{"compound": "In₂GaPAs₂", "space_group": "Imm2", "system": "(010) surface, film 6.2 angstroms in thickness", "method": "PBEsol", "electron affinity [eV]": 4.78}
{"compound": "ordered W₀.₅Mo₀.₅S₁.₅Se₀.₅", "space_group": "Pm", "system": "atomically thin sheet, N = 3 layers", "method": "PBE+D3(BJ)", "remark": "doubtful", "electron affinity [eV]": 5.08}
{"compound": "Zr₃N₂", "space_group": "R-3c", "method": "r2SCAN", "density of states within about 0.4 eV of the Fermi level [states/eV per atom]": 0.434}
{"compound": "HfSeTe", "space_group": "P-6m2", "system": "-0.5% biaxial strain in the (0001) plane", "method": "WC", "density of states within about 0.4 eV of the Fermi level [states/eV per atom]": 0.459}
{"compound": "rocksalt lead monoselenide", "space_group": "Fm-3m", "system": "(001) surface, film 12.4 angstroms in thickness", "method": "HSE06@PBE", "ionization energy [eV]": 4.76}
{"compound": "KCuH₃", "space_group": "I4/mcm", "system": "Y substituting for K, 1-in-8 replacement", "method": "r2SCAN", "remark": "doubtful", "lattice constant c [Å]": 7.006, "change in volume per atom [%]": -3.592}
{"compound": "Li₂NbBiO₆", "space_group": "R-3", "system": "(11-20) surface, film 10.5 angstroms in thickness", "method": "PBE", "calculated smallest direct gap [eV]": 0.894}
{"compound": "TiMo₃N₂", "space_group": "Imm2", "system": "In substituting for Mo (site 3 of 3), doped with 6.67% indium", "method": "PBE", "density of states within about 0.4 eV of the Fermi level [states/eV per atom]": 0.511}
{"compound": "alpha-stannous selenide", "space_group": "Pnma", "system": "atomically thin sheet, 1 monolayer", "method": "LDA", "electron affinity [eV]": 3.70, "experiment": "SnSe (orthorhombic (GeS-type, Pnma)): electron affinity 4.03 eV ((100) face, photoemission plus optical absorption)"}
{"compound": "zincblende scandium(III) nitride", "space_group": "F-43m", "system": "neutral Li in an interstitial position, supercell of 32 atoms, under nitrogen-rich conditions", "method": "PBE", "formation energy [eV]": 0.36}
{"compound": "CoAl", "system": "(100) film, about 8 Å thick (on the ordered crystal's own axes), with Ga for the outermost Al", "method": "PBE", "net magnetic moment [μB/atom]": 0.36}
{"compound": "ordered Sc₀.₅Al₀.₅N", "space_group": "R3m", "system": "(11-20) surface, film 6.6 angstroms in thickness", "method": "BLYP", "calculated band gap [eV]": 1.91}
{"compound": "Ba₂PbZr₂TiO₉", "space_group": "P3m1", "method": "PBE", "remark": "doubtful: the cell and its end members may not have kept one structure", "energy of mixing from Pb3Zr2TiO9 and Ba3Zr2TiO9 in the P3m1 structure [meV/atom]": 4.698}
{"compound": "PbSn", "space_group": "Pmma", "system": "(100) surface, film 4.7 angstroms in thickness", "method": "PBEsol", "work function [eV]": 4.13}
{"compound": "SrIn₂", "space_group": "P6₃/mmc", "system": "(10-10) surface, film 8.7 angstroms in thickness", "method": "PBEsol", "surface energy [J/m2]": 1.06}
{"compound": "Hf₄ZnSi", "space_group": "I422", "system": "(100) surface, film 6.6 angstroms in thickness", "method": "PBE", "density of states within about 0.2 eV of the Fermi level [states/eV per atom]": 1.061}
{"compound": "CsRbSnF₆", "space_group": "P3m1", "method": "PET-MAD-S 1.6+D3(BJ) (machine-learned potential)", "formation energy [eV/atom]": -3.05}
{"compound": "ordered ZnSe₀.₅S₀.₅", "space_group": "P-4m2", "system": "As substituting for S, 1-in-8 replacement", "method": "PBEsol", "remark": "doubtful: it includes the strain energy of another functional's geometry", "substitution energy [eV]": 2.33}
{"compound": "ordered In₀.₂Ga₀.₄Al₀.₄P", "space_group": "R3m", "method": "PET-OMat-S+D3(BJ) (machine-learned potential)", "lowest optical phonon at the zone centre (negative if imaginary) [cm⁻¹]": 45.75}
{"compound": "η-AuSn₄", "space_group": "Ccce", "method": "r2SCAN", "volume [Å³/atom]": 25.5, "experiment": "AuSn4 (Aea2): volume 24.84 Å³/atom (diffraction)"}
{"compound": "ordered W₀.₅Mo₀.₅SSe", "space_group": "Pm", "method": "LDA", "remark": "doubtful", "mean electron effective mass [m_e]": 0.58}
{"compound": "In2Ga4P3As3", "space_group": "Cm", "method": "HSE06@PBE", "calculated band gap [eV]": 1.32}
{"compound": "HfTi₂N₃", "space_group": "P-3m1", "system": "Zr substituting for Hf, doped with 25% zirconium", "method": "PBEsol", "lattice constant a [Å]": 3.056, "lattice constant c [Å]": 14.91, "mean distance from the doped site to its 6 nearest neighbours [Å]": 2.240, "change in volume per atom [%]": 0.323}
{"compound": "InGaAlAs₃", "space_group": "P3m1", "system": "(11-20) surface, film 8.3 angstroms in thickness", "method": "HSE06", "calculated band gap [eV]": 1.83}